{"compound": "YHSe2", "system": "neutral V_Se center (4-fold site) in a sheet, 32-atom supercell", "method": "r²SCAN", "thickness between the outermost atoms [angstrom]": 6.871, "mean radial shift ⟨Δr⟩ of the defect's first neighbours (negative if inward) [angstrom]": -0.023, "maximum atomic displacement in the host lattice [angstrom]": 0.391}
{"compound": "Al2PtCa", "system": "thin (11-20)-oriented layer, thickness ≈ 9 Å, indices referred to the ordered cell, Mg substituted for the outermost Al", "method": "PBEsol", "work function φ [eV]": 3.55}
{"compound": "Ni2CoTi2Si10", "space_group": "#166", "method": "PBEsol", "electronic density of states near the Fermi level (within about 0.4 eV) [states/eV per atom]": 0.304}
{"compound": "FeZnSn2O6", "space_group": "R3", "system": "neutral Fe vacancy, 40-atom cell, from the pure elements", "method": "BEEF-vdW", "remark": "doubtful: it includes the strain energy of another functional's geometry", "defect formation enthalpy ΔHf [eV]": 0.31}
{"compound": "Cr3Mo3Ge2", "space_group": "R32", "method": "MACE-MPA-0 (machine-learned potential)", "atomic volume [Å³ per atom]": 13.9}
{"compound": "Ni6BSi2", "space_group": "#157", "system": "neutral V_Ni center (13-fold site), 27 atoms per supercell, pure elements as reference", "method": "AM05", "remark": "doubtful: it includes the strain energy of another functional's geometry", "defect formation enthalpy ΔHf [eV]": 1.39}
{"compound": "VZr2Se6", "system": "neutral Zr_V center in a sheet, 36 atoms per supercell, pure elements as reference", "method": "PBEsol", "defect formation enthalpy ΔHf [eV]": -2.23}
{"compound": "V2BiYO8", "space_group": "#119", "system": "(100) slab, 7.2 Å thick layer", "method": "r2SCAN+rVV10", "calculated direct band gap [eV]": 3.671, "experiment": "bulk Bi0.5Y0.5VO4 (alloy, I41/amd): band gap 2.7 eV (diffuse reflectance onset)"}
{"compound": "BaO", "system": "thin (10-10)-oriented layer, thickness ≈ 8 Å, Pb substituted for the outermost Ba", "method": "HISS+SOC", "remark": "doubtful: the step to a band edge, which was taken from another method's bands, may not hold here", "calculated energy gap [eV]": 2.60}
{"compound": "RbTlS", "space_group": "P3m1", "system": "I substituting for S, 1 in 9", "method": "r2SCAN+rVV10", "remark": "doubtful", "substitution energy [eV]": 0.52}
{"compound": "InCo2Sc", "space_group": "#123", "system": "neutral V_Sc center, 32-atom supercell", "method": "r²SCAN", "mean radial shift ⟨Δr⟩ of the defect's first neighbours (negative if inward) [angstrom]": -0.030, "maximum atomic displacement in the host lattice [angstrom]": 0.083}
{"compound": "NiBa3O4", "space_group": "#167", "system": "K_Ba center, 1/12 substitution", "method": "r²SCAN", "cell spin magnetic moment [μ_B]": 9, "largest local spin magnetic moment μ_spin [μ_B]": 1.535}